## Cd2HgS2Te (space group Imm2)
r²SCAN results
softest optical mode frequency at q = 0 (negative if unstable): 27.49 1/cm

## NaInTe2 (space group No. 115)
PBEsol+D3(BJ) results
atomic volume: 35.9 Å³/atom
expt.: NaInTe2 (I4/mcm): volume 31.53 Å³/atom (diffraction)

## InScGe2O7 (space group No. 5)
MACE-MPA-0+D3(BJ) (machine-learned potential) results
softest optical mode frequency at q = 0 (negative if unstable): 28.02 1/cm

## La2NbAsO8 (space group No. 119), (100) plane strained biaxially by +2%, remaining dimensions unchanged
G0W0+BSE results
remark: doubtful
Eb (lowest direct exciton): 1.069 eV
E_opt (first bright exciton): 6.166 eV
n_BSE(589 nm): 1.883

## La2YScO6 (space group No. 146)
HISS results
atomic volume: 15.1 Å³/atom

## W2Nb5 (space group No. 166), lattice parameters set to Ta2Nb5 values
BEEF-vdW results
density of electronic states g(E) within roughly 0.2 eV on either side of the Fermi level: 1.200 states/eV per atom

## MnCoNiTl (space group No. 216)
SCAN results
computed Eg: 0.00 eV

## Sr2GeSiN4 (space group I-4)
RPA@r2SCAN results
formation energy: -0.96 eV per atom

## MgCo5 (space group P-62m), on the lattice of MgRh5
PBEsol+DMFT results
largest local d moment surviving at long times in the paramagnet: 1.141 μB
maximum instantaneous local moment of a d shell: 1.700 μB

## SnPb3Se2Te2 (space group Fmm2)
GGA-PBEsol results
formation energy: -0.40 eV per atom

## SnCdSeTe (space group No. 99)
MS1 results
formation energy: -0.32 eV per atom

## CdI2-type SnSe2, ε_biax = -1.5% in the (0001) plane
rev-vdW-DF2 results
atomic volume: 25.9 Å³/atom
expt.: unstrained SnSe2 (P-3m1): volume 25.64 Å³/atom (diffraction)

## SnS2 (space group No. 227)
GGA-PBEsol results
softest optical mode frequency at q = 0 (negative if unstable): 57.52 1/cm

## H2AlI5 (space group P1)
HSEsol results
computed Eg: 4.54 eV

## ordered KVBr2.5Cl0.5 (space group No. 38), lattice parameters set to Rb2V2Br5Cl values
PET-OMat-S (machine-learned potential) results
remark: without LO-TO splitting
top zone-centre optical mode: 286 1/cm

## Pd7Pb (space group No. 139)
HSE results
softest optical mode frequency at q = 0 (negative if unstable): 81.13 1/cm